[RPBE] Sr2ZnBi2 (space group Ibam) (remark: doubtful: it includes the strain energy of another functional's geometry): E_f = -0.67 eV/atom
[GGA-PBE] PbSi₃C₂Ge₂ (space group P3m1): E_f = 0.22 eV/atom
[GGA-PBE] InGaAlN₃ (space group P3m1) (remark: doubtful: it includes the strain energy of another functional's geometry): E_f = -0.45 eV/atom
[r²SCAN] Hf₃SnO₈ (space group C222): E_f = -3.37 eV/atom
[MACE-MPA-0 (machine-learned potential)] YGa2InN4 (space group I-4m2): E_f = -0.34 eV/atom
[GGA-PBE] low cristobalite (SiO₂) (remark: doubtful: it includes the strain energy of another functional's geometry): E_f = -2.73 eV/atom [measured: formation enthalpy -909 kJ/mol (α-cristobalite, 298 K)]
[GGA-PBE] Fe₂Co₃Ni₃ (space group P4̄m2): E_f = -0.05 eV/atom
[GGA-PBEsol] HfTi₃Si₄ (space group P2₁/m) (remark: doubtful: it includes the strain energy of another functional's geometry): E_f = -0.85 eV/atom
[r²SCAN] Mo2IrCo (space group P3m1): E_f = 0.13 eV/atom
[GGA-PBEsol] Hf3Sn3N8 (space group R-3m): E_f = -0.85 eV/atom
[vdW-DF-cx] KHgCl₃ (space group Pm3̄m): E_f = -1.59 eV/atom [measured: KHgCl3 (phase not stated): formation enthalpy -671.1 kJ/mol]
[r²SCAN] LaPdAl₃ (space group I4mm): E_f = -0.75 eV/atom
[RPBE] Mg2SiO4 (space group P-3m1) (remark: doubtful: it includes the strain energy of another functional's geometry): E_f = -2.28 eV/atom [measured: Mg2SiO4 (Pnma): formation enthalpy -2174 kJ/mol, or -3.2189 eV/atom (298 K)]
[r²SCAN] rock salt SiC (remark: doubtful: it includes the strain energy of another functional's geometry): E_f = 0.47 eV/atom [measured: SiC (β, cubic, F-43m): formation enthalpy -65.3 kJ/mol, or -0.338 eV/atom (298 K)]
[SevenNet-0 (machine-learned potential)] Cs₂AgScCl₆ (space group P4/mmm): E_f = -1.85 eV/atom
[PET-OMat-S (machine-learned potential)] WPBr (space group P6̄m2) (remark: doubtful: it includes the strain energy of another functional's geometry): E_f = 0.25 eV/atom
[SevenNet-l3i5 (machine-learned potential)] MgGeTi₂O₆ (space group R3): E_f = -2.52 eV/atom
[PBE+U] Eu5Mn2Si6 (space group R-3m): E_f = -0.08 eV/atom
[r²SCAN] KScSn₂O₆ (space group Amm2): E_f = -2.20 eV/atom
[GGA-PBE] CoPt (space group Pm-3m): E_f = 0.05 eV/atom [measured: CoPt (P4/mmm): formation enthalpy -25 kJ/mol (thermochemical compilation)]
[GGA-PBEsol] Ba2NI (space group R-3m): E_f = -1.16 eV/atom
[GGA-PBEsol] YGaN₂ (space group P3m1): E_f = -0.92 eV/atom
[PBE+U] Sr4ScMn2O9 (space group Fmm2): E_f = -2.86 eV/atom
[PBE+D3(BJ)] GaAlNSb (space group Cm) (remark: doubtful: it includes the strain energy of another functional's geometry): E_f = -0.32 eV/atom
[SevenNet-0 (machine-learned potential)] LaHfFe₄Si₄ (space group C2/m): E_f = -0.65 eV/atom
[r²SCAN] SmLaRh₂Pt₂ (space group Imm2) (remark: doubtful: it includes the strain energy of another functional's geometry): E_f = -0.93 eV/atom
[GGA-PBEsol] TiVO₄ (space group I4̄m2), started as Imm2: E_f = -2.76 eV/atom
[GGA-PBEsol] BaAl₂HfO₆ (space group I4̄2m): E_f = -3.00 eV/atom
[SevenNet-0+D3(BJ) (machine-learned potential)] BaSrHf₂O₆ (space group P4/mmm): E_f = -3.50 eV/atom
[r²SCAN] ScSbSe₃, two-dimensional structure (remark: doubtful: it includes the strain energy of another functional's geometry): E_f = -1.07 eV/atom
[GGA-PBEsol] K2AuBiI6 (space group Fm-3m): E_f = -0.89 eV/atom
[rev-vdW-DF2] Sc₄C₂Ge (space group R3m): E_f = -0.28 eV/atom